Task: estimate the PBEsol result for Mn₃Fe₄Co (C2/m).
Answer: lattice constant a 7.870 Å, lattice constant b 5.537 Å, lattice constant c 5.587 Å, density 8.558 g/cm³, mean distance to the nearest neighbour 2.406 Å and β of the conventional cell 134.6 °

Q: What does PBEsol give for a sheet of WMoO₆ (ε = +2.4% along the shortest lattice translation, zero transverse strain) (remark: doubtful)?
A: The ionization energy is 8.1 eV.

Q: What does r2SCAN give for ZnS (P3m1) (+2.4% uniaxial strain along [1-100])?
A: The energy relative to the unstrained cell is 3.420 meV/atom and the uniaxial stress, positive in tension is 2.432 GPa.

Task: estimate the WC result for Hg₃Sn (C2/m) (cell parameters taken from In₃Sn) (remark: without LO-TO splitting).
Answer: top optical phonon 115 cm-1

When Si0.5Ge0.5 (diamond-type random alloy, Fd-3m) is measured, the highest zone-centre phonon is 490 cm⁻¹ (film, 300 K, Raman scattering).
Task: estimate the PET-OMAD-S (machine-learned potential) result for SiGe (P3̄m1) (+1.5% isotropic strain within the (0001) plane) (remark: without LO-TO splitting).
Answer: top optical phonon 461 cm-1

Experiment gives unstrained CdZnSe2 (alloy, F-43m) a band gap of 2.1 eV (experimental value quoted from Adachi's 2009 compilation).
Task: estimate the PBEsol result for CdZnSe₂ (P3m1) (-2% [11̄00] uniaxial strain).
Answer: calculated smallest direct gap 0.577 eV

Q: What does MACE-MPA-0 (machine-learned potential) give for Sb₂SC (P6₃/mmc)?
A: The energy of formation is 0.7 eV/atom.

Q: What does rev-vdW-DF2 give for Sc₂Ge₂Te₅ (P3̄m1)?
A: The lattice constant a is 4.169 Å, the lattice constant c is 17.07 Å, the density is 5.645 g/cm³, the mean distance to the nearest neighbour is 2.916 Å, the shortest distance from Te to its first shell of neighbours is 2.843 Å and the longest distance from Te to its first shell of neighbours is 3.064 Å.

Task: estimate the rigid-ion Morse (force field) result for Mg3ZnO4 (C2/m) (+0.5% biaxial strain in the (001) plane).
Answer: energy relative to the unstrained cell 0.488 meV/atom and mean in-plane stress, positive in tension 1.652 GPa

Q: What does LDA give for HfPtS₄ (P2/m)?
A: The calculated smallest direct gap is 0.806 eV.

Q: What does PBEsol give for Sn₂Ge₃C₇ (P3m1)?
A: The energy of formation is 1.0 eV/atom.

Q: What does SevenNet-0 (machine-learned potential) give for ZrTi₂ (P6/mmm) (+0.5% isotropic strain within the (0001) plane)?
A: The volume is 19 Å³/atom.

Q: What does PBE+U give for FeAlF₅ (Immm) (+2.25% [010] uniaxial strain)?
A: The net moment is 0.6 μB/atom.

Task: estimate the revTPSS result for BiAlPAs (Pmm2) (pressure: 1 GPa).
Answer: mean Fermi velocity 5.736 10⁵ m/s

Q: What does HSE06@PBE give for a sheet of In4Se3S (+2.4% biaxial strain in its plane) (remark: doubtful)?
A: The ionization energy is 6.3 eV.

Task: estimate the LDA result for GaSn₃ (Fm3̄m) (cell parameters taken from GaPb₃) (remark: doubtful).
Answer: density of states within about 0.2 eV of the Fermi level 0.690 states/eV per atom and mean Fermi velocity 8.986 10⁵ m/s

Q: What does r2SCAN give for La₂BiAlO₆ (P4/mmm) (remark: doubtful: it includes the strain energy of another functional's geometry)?
A: The energy of formation is -2.6 eV/atom.

Q: What does rev-vdW-DF2 give for WMoSSe3 (P3m1)?
A: The lattice constant a is 3.267 Å, the lattice constant c is 12.89 Å, the density is 7.647 g/cm³, the mean distance to the nearest neighbour is 2.500 Å, the shortest distance from S to its first shell of neighbours is 2.430 Å and the longest distance from S to its first shell of neighbours is 2.430 Å.

Q: What does PBEsol give for Sr2HfTiO6 (I4/m) (+2% biaxial strain in the (110) plane)?
A: The energy relative to the unstrained cell is 11.37 meV/atom and the mean in-plane stress, positive in tension is 7.143 GPa.

Q: What does CHGNet 0.3.0 (machine-learned potential) give for Cu (Fm-3m) (+1.6% biaxial strain in the (001) plane)?
A: The energy relative to the unstrained cell is 1.473 meV/atom and the mean in-plane stress, positive in tension is 1.252 GPa.

Q: What does PET-OMat-S (machine-learned potential) give for Te2MoO9 (Cmmm)?
A: The volume is 15 Å³/atom.

In the lab, Ag (Fm-3m) shows a bulk modulus of 103.6 GPa.
Q: What does PBE give for Ag (Fm-3m)?
A: The bulk modulus is 87 GPa.

Q: What does LDA give for Ti₂GaAl (P4/mmm) ((001) plane strained biaxially by +2.25%, remaining dimensions unchanged) (remark: without LO-TO splitting)?
A: The top optical phonon is 291 cm-1.

Task: estimate the PBE result for Mo4MnSi3 (I4/mcm).
Answer: net moment 0.3 μB/atom

Q: What does PW91 give for Fe₅Ni (Cmmm)?
A: The net moment is 2.3 μB/atom.

Q: What does PBEsol give for MnFe₂Co₂ (Fmmm) (-1% isotropic strain within the (001) plane)?
A: The density of states within about 0.2 eV of the Fermi level is 1.381 states/eV per atom, the spin polarisation near the Fermi level is -16.78 % and the largest spin moment on one atom is 2.309 μB.

Task: estimate the GW (G0W0@PBE) result for YScAl₂N₄ (P2/m) (-0.5% isotropic strain within the (001) plane).
Answer: calculated band gap 1.4 eV

As measured, CsHgBr3 (Pm-3m) has a volume of 38.42 Å³/atom (diffraction).
Q: What does PBEsol give for CsHgBr₃ (Pm3̄m)?
A: The volume is 34 Å³/atom.

Q: What does PBE give for RuPt₂Te₆ (C2/m)?
A: The density is 9.133 g/cm³, the mean distance to the nearest neighbour is 2.671 Å, the lattice constant a is 21.07 Å, the lattice constant b is 4.004 Å, the lattice constant c is 5.418 Å and the β of the conventional cell is 90.13 °.

As measured, ZnSe (F-43m) has an electronic permittivity of 6.2 and a refractive index of 2.4 (mean value).
Task: estimate the r2SCAN result for hexagonal ZnSe.
Answer: lowest optical phonon at the zone centre (negative if imaginary) 54.57 cm⁻¹, mean electronic relative permittivity 6.301 and long-wavelength refractive index (mean over directions) 2.510

Task: estimate the GFN1-xTB (tight binding) result for Al5NP4 (R3m).
Answer: bulk modulus 72 GPa

Q: What does MACE-MPA-0 (machine-learned potential) give for Ga₃P₂Sb (P3m1)?
A: The shear modulus (Hill average) is 32.10 GPa, the Young's modulus (Hill average) is 82.65 GPa, the elastic constant C11 is 105.1 GPa, the elastic constant C12 is 39.81 GPa, the elastic constant C13 is 41.06 GPa and the elastic constant C33 is 131.9 GPa.